DFT results

## AlO2H in Pnnm
GGA-PBE results
average volume per atom: 7.1 Å³/atom
measured: AlO2H (Pnma): volume = 7.38 Å³/atom (diffraction)

## Gd4Cd2As5 in P-3m1
r²SCAN results
net spin moment: 0.00 μB/atom

## hexagonal ScMnP in P-62m
r²SCAN results
heat of formation: -1.10 eV per atom

## tetragonal Zr2Ir7Ge in I4/mmm
GGA-PBE results
calculated density: 17.15 g/cm³
formation energy ΔE_cp relative to the most competing phases: 48 meV/atom
cohesive energy of the solid: 7.35 eV per atom
DOS at E_F: 0.56 per eV per atom

## monoclinic La3SmAl2 in P21/m
r²SCAN results
heat of formation: -0.31 eV per atom

## monoclinic TaO2Cl2 in C2/c
r2SCAN+rVV10 results
calculated density: 5.13 g/cm³
formation energy ΔE_cp relative to the most competing phases: 20 meV/atom
cohesive energy of the solid: 5.51 eV per atom

## orthorhombic CaYO(BO3) in Pnma
r²SCAN results
theoretical E_g^dir: 4.95 eV

## rhombohedral Cs3As in R-3
r2SCAN+rVV10 results
heat of formation: -0.32 eV per atom

## cubic Co8VS8 in Fm-3m
GGA-PBEsol results
highest magnetic moment on any atom: 1.66 μB
μ_0M: 0.00 T
unsigned degree of spin polarisation at E_F: 0.0 %
energy by which FM order is favored over the best competing order: -36 meV per magnetic atom

## orthorhombic Os2SiB2 in Cmmm
r²SCAN results
average volume per atom: 10.5 Å³/atom

## cubic LiHfIrSn in F-43m
r²SCAN results
average volume per atom: 16.6 Å³/atom

## tetragonal Ag2CdSiSe4 in I-42m
r2SCAN+rVV10 results
calculated density: 5.52 g/cm³
formation energy ΔE_cp relative to the most competing phases: 30 meV/atom
cohesive energy of the solid: 3.32 eV per atom